Calculated properties

TcLaNa13KSi4O20 (P1) by r²SCAN => formation energy per atom -2.33 eV per atom
Al2NiO5 (P21/m) by r2SCAN+U => formation energy per atom -2.35 eV per atom
Li26AgBi9 (P-62m) by r2SCAN+rVV10 => calculated band gap 0.66 eV
HfNb2O7 (C2/c) by r2SCAN+rVV10 => formation energy per atom -3.19 eV per atom
Cu3FeGa4O9 (P-6m2) by r2SCAN+U => energy lowering from the trial's own spin structure to the most stable one found, whether collinear or non-collinear 24.6 meV per magnetic atom, stabilisation energy of non-collinear magnetic order with respect to the lowest-energy collinear order 24.6 meV per magnetic atom
PtIr3Sc3PaSb3Te (R3m) by r²SCAN => net magnetization 0.00 μB/atom
Cu2TaSrAs3 (P2221) by r2SCAN+rVV10 => V/N 21.0 Å³/atom
gallium monoselenide (C2) by vdW-DF-cx => V/N 24.5 Å³/atom [experiment: GaSe (P63/mmc): volume 24.24 Å³/atom (diffraction)]
Fe3N2S (Imm2) by r²SCAN => density ρ 4.89 g/cm3, decomposition energy (negative if stable) 54 meV atom⁻¹, cohesive energy (E_coh) 4.65 eV per atom, total density of states (TDOS) at E_F 0.36 per eV per atom
Ga2Co (P4/mmm) by LDA => net magnetization 0.00 μB/atom
GaY2P (Cmcm) by HSE06 => calculated band gap 0.00 eV
Li2CuNbS4 (I-4) by r²SCAN => shear modulus 16 GPa, Young's modulus 43 GPa
Ta4HfGa4Sr7O24 (R3) by r²SCAN => V/N 12.5 Å³/atom
La2HfO4 (P3m1) by r2SCAN+rVV10 => density ρ 7.17 g/cm3, decomposition energy (negative if stable) 74 meV atom⁻¹, cohesive energy (E_coh) 7.25 eV per atom, total density of states (TDOS) at E_F 0.11 per eV per atom
Cu2SiO3 (P21) by r²SCAN => density ρ 3.99 g/cm3, decomposition energy (negative if stable) 59 meV atom⁻¹, cohesive energy (E_coh) 5.21 eV per atom
AlInZn2S5 (P3m1) by optB86b-vdW => calculated band gap 1.52 eV